formula	space group	case	method	remark	result	experiment
Fe9Ge	C2/m	-	DFT (r2SCAN)	-	computed band gap 0.0 eV	-
tetragonal ordered MgTe0.25Se0.5S0.25	I-42m	-	DFT (r2SCAN)	-	shear elastic modulus 17 GPa; Young's modulus E 46 GPa	-
tetragonal HfZrSb	I4/mmm	-	DFT (r2SCAN)	-	V/N 22 Å^3/atom	-
monoclinic Li2SnSe3	Cc	-	DFT (r2SCAN)	-	V/N 26 Å^3/atom	volume = 25.08 Å³/atom (173 K, diffraction)
monoclinic BaMg2O3	C2/m	-	DFT (r2SCAN)	-	shear elastic modulus 22 GPa; Young's modulus E 58 GPa	-
Ba2(CN2)Cl2	C2/m	-	diffusion Monte Carlo on cohesion (with LDA's fixed nodes, against r2SCAN)	-	DMC correction to E_coh -0.03 eV/atom	-
trigonal TiNb2C3	P-3m1	-	DFT (r2SCAN)	-	V/N 11 Å^3/atom	-
orthorhombic NaFe3O5	Pnnm	-	r2SCAN+U	-	formation enthalpy -1.7 eV/atom	-
tetragonal Mn5GeB2	I4/mcm	-	DFT (r2SCAN)	-	total magnetic moment per atom 1.3 Bohr magnetons per atom	-
cubic cesium lead bromide	Pm-3m	-	DFT (r2SCAN)	-	total magnetic moment per atom 0.0 Bohr magnetons per atom	-
rhombohedral ordered K0.5Na0.5Cl	R-3m	-	hybrid DFT (HSE06)	-	computed smallest direct gap 6.54 eV	-
tetragonal La3YMn4Si4	P4mm	-	DFT (r2SCAN)	-	maximum magnetic moment on an individual atom 3.63 μB; saturation magnetic polarisation J_s 0.00 T; absolute DOS spin polarization at E_F 0.00 %; ferromagnetic stabilization energy relative to the lowest competing magnetic order -173 meV per magnetic atom	-
BaNi2Cu3	Cmcm	-	DFT (r2SCAN)	-	total magnetic moment per atom 0.0 Bohr magnetons per atom	-
SiAs4Te8	F-43m	-	AMSET (on r2SCAN's bands)	-	μ_n in the cell 412.4 cm²/Vs; μ_h in the photovoltaic cell 107.5 cm²/Vs	-
CeSiO4	I41/amd	-	DFT (r2SCAN)	-	formation enthalpy -3.3 eV/atom	formation enthalpy = -1972 kJ/mol (powder, 298 K, oxide melt solution calorimetry)
trigonal InGeS3	P-31m	-	DFT (r2SCAN)	-	formation enthalpy -0.6 eV/atom	-
pyrophanite (manganese titanate)	-	-	PBEsol+DMFT at 600 K	-	magnetic-ion contribution to the states at the poorer edge of the DMFT gap (0 if there is no gap or a wide band sets it) 1 %	-
cubic cadmium pyroantimonate (Cd2Sb2O7)	Fd-3m	-	hybrid DFT (HSE06)	-	total magnetic moment per atom 0.0 Bohr magnetons per atom	-
triclinic Ba3Br4Cl2	P1	-	diffusion Monte Carlo on cohesion (with LDA's fixed nodes)	-	atomisation energy per atom calculated with diffusion QMC 4.32 eV/atom	-
orthorhombic SrNiF4	Cmc21	(081) facet	r2SCAN+U	-	specific surface energy 0.6 J/m²	-
GeO	P212121	-	hybrid DFT (HSE06)	-	computed smallest direct gap 1.67 eV	-
orthorhombic Si2Se	Imma	-	r2SCAN+rVV10	-	shear elastic modulus 25 GPa; Young's modulus E 67 GPa	-
K2Ca3I8	C2/m	-	derived from DFT (r2SCAN)	-	energy gap E_g of the r²SCAN calculation used as input to G₀W₀ 4.45 eV	-
ilmenite-type potassium metaantimonate	-	(0001) facet	r2SCAN+rVV10	-	specific surface energy 0.4 J/m²	-
rhombohedral Sc3MgCo8	R3m	-	DFT (r2SCAN)	-	crystal density 6.42 g/cc; E_hull (compound itself excluded from the hull) 0 meV per atom; crystal binding energy relative to isolated atoms 4.52 eV/atom; density of states at the Fermi level 1.07 per eV per atom	-
orthorhombic BaAg3F6	Cmmm	-	DFT (r2SCAN)	the magnetic order is undecided	maximum magnetic moment on an individual atom 0.47 μB; saturation magnetic polarisation J_s 0.06 T; ferromagnetic stabilization energy relative to the lowest competing magnetic order 1 meV per magnetic atom	-
Gd2Mo3O12	C2/c	(010) surface	r2SCAN+U	-	specific surface energy 0.5 J/m²	-
orthorhombic Al4SnO7	Pmn21	-	DFT (r2SCAN)	-	crystal density 3.46 g/cc; crystal binding energy relative to isolated atoms 6.01 eV/atom	-
MAX-phase Ti2GaC	-	-	r2SCAN+DMFT at 600 K with a fixed double counting, paramagnetic	-	computed paramagnetic-phase band gap from dynamical mean-field theory 0.0 eV; mass renormalisation factor within DMFT 1.12; Sommerfeld coefficient γ per formula unit from DMFT 3.0 mJ/(mol K²); instantaneous local moment from dynamical mean-field theory 1.53 μB; long-time μ_loc (DMFT) 0.06 μB	-
rhombohedral barium orthoborate (Ba3(BO3)2)	R-3c	-	DFT (r2SCAN)	-	crystal density 4.98 g/cc; E_hull (compound itself excluded from the hull) 7 meV per atom; crystal binding energy relative to isolated atoms 6.25 eV/atom	-
monoclinic ordered Sr0.5Ca0.5O2	C2/m	-	the RPA on formation and cohesion (on r2SCAN's orbitals)	-	ACFDT-RPA formation energy -2.14 eV/atom; cohesive energy E_coh from ACFDT-RPA 4.29 eV/atom	-
orthorhombic CaTi2O4	Cmcm	(131) facet	DFT (r2SCAN)	-	specific surface energy 1.2 J/m²	-